DFT results

Formula	Symmetry	System	measured	Functional	Remark	Result
TiSTe	P3m1	-	-	PBE+D3(BJ)	-	unit-cell parameter a 3.509 Å; c 6.082 Å
(1 0 0) LiBeAs surface	P4/nmm	t_film = 5.6 Å	-	LDA	doubtful: it includes the strain energy of another functional's geometry	surface energy σ 0.85 J m-2
Al₃PAs₂	P3m1	-	-	r²SCAN	-	formation energy from the elements -0.66 eV per atom
HfGe₃O₈	C2/m	-	-	SevenNet-l3i5 (machine-learned potential)	-	formation energy from the elements -2.04 eV per atom
(0 0 1) alpha-Bi₂Pd surface	C2/m	t_film = 11.2 Å	-	LDA	doubtful: it includes the strain energy of another functional's geometry	surface energy σ 0.56 J m-2
Ba₄BiSb	I4mm	-	-	SevenNet-0 (machine-learned potential)	-	formation energy from the elements -0.92 eV per atom
Al₅InP₂As₃Sb	Cm	-	-	rev-vdW-DF2	doubtful: it includes the strain energy of another functional's geometry	In₆P₂As₃Sb–Al₆P₂As₃Sb mixing energy (Cm endmembers as reference) 15.03 meV/atom
alpha-SnSe	Pnma	free-standing 2D crystal, thickness of 3 layers	-	rev-vdW-DF2	doubtful	energy of cleavage 0.48 J m-2
In₂BAs₃	P3m1	neutral vacancy on the As sublattice (next to 1 B), +3% biaxial epitaxial strain on (0001) (ordered-phase indexing), 24-atom simulation cell, elemental phases as reference	-	PBE+D3(BJ)	doubtful: it includes the strain energy of another functional's geometry	formation enthalpy 2.05 eV
alpha-PbO2-type SnO2	Pbcn	-	a = 4.714, b = 5.727, c = 5.214 Å (powder, X-ray diffraction, on the paper's own axes); SnO2 (rutile, P42/mnm): density 6.85 g/cm³	GGA-PBE	-	unit-cell parameter a 4.794 Å; b-axis length 5.830 Å; c 5.312 Å; calculated density 6.743 g cm⁻³; average nearest-neighbor distance ⟨dNN⟩ 2.066 Å; minimum atomic pair distance r_min 2.066 Å
ordered Sc₀.₂₅In₀.₅Al₀.₂₅N	C2/m	neutral interstitial N, 32-atom host supercell	-	r²SCAN	-	net μ_spin per cell 1 μB; maximum spin magnetic moment on a single atom 0.277 μB
Cs3Sn2PbI9	P-3m1	-	-	SevenNet-0 (machine-learned potential)	-	maximum zone-centre phonon frequency ω_max of the modelled cell 112.3 cm-1
Cu	-	thin film exposing the (001) face, approx. thickness 11 Å, Au instead of the outermost Cu	-	LDA	-	calculated bandgap energy 0.00 eV
ordered SnS₀.₅Se₀.₅	Pmn2₁	-	-	PET-MAD-S 1.6 (machine-learned potential)	-	volume 26.8 Å^3/atom
(112̄0) ordered AlP₀.₂₅As₀.₅Sb₀.₂₅ surface	P3m1	t_film = 8.2 Å	-	r²SCAN	-	average nearest-neighbor distance ⟨dNN⟩ 2.416 Å; slab thickness between the outermost nuclei 7.246 Å; minimum atomic pair distance r_min 2.292 Å
AlGa3O6	Cm	-	-	PBE+D3(BJ)	doubtful: it includes the strain energy of another functional's geometry	Ga₂O₃–Al₂O₃ mixing energy (C2/m endmembers as reference) 9.993 meV/atom
(1 1 0) zinc-blende AlP surface	-	t_film = 3.9 Å	-	RPBE+D3	-	E_vac − E_CBM 3.67 eV
In₂Ga₄P₅As	Pm	neutral Ga antisite on the In site (next to 2 As and 2 P), 24-atom supercell, referenced to the pure elements	-	RPBE	doubtful: it includes the strain energy of another functional's geometry	formation enthalpy -0.82 eV
(0 0 1) γ-SnF₂ surface	-	t_film = 6.2 Å	-	GGA-PBEsol	-	calculated smallest direct gap 3.072 eV
CdP₄	P2₁/c	-	volume 20.67 Å³/atom (diffraction)	PET-OMat-S+D3(BJ) (machine-learned potential)	-	volume 19.9 Å^3/atom
WTi₇N₈	P3̄m1	neutral interstitial O atom, 32-atom host supercell	-	RPBE	-	DOS within ~0.4 eV of EF 0.451 states/eV per atom
(0 0 1) rutile GeO₂ surface	-	t_film = 5.8 Å	-	PBE+D3	-	E_vac − E_CBM 5.79 eV
ordered Al₀.₂₅Ga₀.₇₅P₀.₅As₀.₅	Pm	-	-	GGA-PBEsol	-	maximum zone-centre phonon frequency ω_max of the modelled cell 428.2 cm-1; Al₂PAs–Ga₂PAs mixing energy (Pmc21 endmembers as reference) 3.378 meV/atom
(1 0 0) RuB2-type OsB₂ surface	-	t_film = 7.2 Å	-	MS2	-	WF 5.12 eV